{"formula": "AsS3Tl3", "sg": "No. 160", "xc": "DFT-HSE06", "theoretical electronic band gap [eV]": 1.50}
{"formula": "rubidium zinc oxide (Rb2Zn3O4)", "sg": "No. 15", "xc": "DFT-r2SCAN", "theoretical electronic band gap [eV]": 2.03}
{"formula": "intermetallic NaBaPt", "sg": "No. 216", "xc": "DFT-PBE", "theoretical electronic band gap [eV]": 0.00}
{"formula": "rubidium copper iodide (RbCu2I3)", "sg": "No. 63", "xc": "r²SCAN+rVV10", "theoretical electronic band gap [eV]": 2.65}
{"formula": "FLaPo", "sg": "No. 194", "xc": "r²SCAN+rVV10", "theoretical electronic band gap [eV]": 0.93}
{"formula": "cryolite-type F6GaNa3", "xc": "DFT-r2SCAN", "theoretical electronic band gap [eV]": 7.16}
{"formula": "RhOF", "sg": "P21/c", "xc": "DFT-r2SCAN", "theoretical electronic band gap [eV]": 0.52}
{"formula": "copper tantalum technetium sulfide (CuTaTc2S4)", "sg": "No. 2", "xc": "DFT-r2SCAN", "theoretical electronic band gap [eV]": 0.82}
{"formula": "lead hafnium oxide (PbHfO3)", "sg": "No. 161", "xc": "DFT-r2SCAN", "theoretical electronic band gap [eV]": 3.49, "lab value": "PbHfO3 (perovskite, Pbam): band gap 3.4 eV (optical measurement)"}
{"formula": "palladium tin fluoride (PdSnF8)", "sg": "No. 12", "xc": "DFT-HSE06", "theoretical electronic band gap [eV]": 2.82}
{"formula": "GeLi2O4Zn", "sg": "No. 82", "xc": "DFT-HSE06", "theoretical electronic band gap [eV]": 5.03}
{"formula": "BrCa3H2P", "sg": "No. 123", "xc": "DFT-r2SCAN", "theoretical electronic band gap [eV]": 2.32}